First-principles data

K2NaTa3O9 (P-3m1)
functional: MACE-MPA-0 (machine-learned potential)
bulk modulus: 179 GPa

δ′-NbN (P63/mmc)
functional: PBEsol
bulk modulus: 343 GPa
expt.: NbN (hexagonal epsilon-NbN, P63/mmc): bulk modulus = 373.3 GPa (ceramic, 300 K, ultrasonic interferometry)

WMgF6 (Fm-3m)
functional: LDA
bulk modulus: 99 GPa

Lu5C (R-3m)
functional: r2SCAN
bulk modulus: 55 GPa

CuLaMg (P4/nmm)
functional: HSE06
bulk modulus: 42 GPa

HfTi2ZrN4 (P3m1)
functional: MACE-MPA-0 (machine-learned potential)
bulk modulus: 251 GPa

AuBa2P (Fm-3m)
functional: vdW-DF2
bulk modulus: 36 GPa

Sr2AgLi2NaS4 (Cm)
functional: PET-OMat-S (machine-learned potential)
bulk modulus: 43 GPa

Al2Ti6O (P-3m1)
functional: MACE-MPA-0 (machine-learned potential)
remark: doubtful: the cell is unstable against strain in DFT
bulk modulus: 155 GPa

CuCoMn3Zr (R3m)
functional: SevenNet-l3i5 (machine-learned potential)
bulk modulus: 147 GPa

HgHfF6 (R-3)
functional: PET-MAD-S 1.6 (machine-learned potential)
remark: doubtful: it relaxed to a cell whose proportions differ from the given one's by over 8%
bulk modulus: 11 GPa

TiSc2GeO7 (Cm)
functional: PET-OMAD-S (machine-learned potential)
bulk modulus: 140 GPa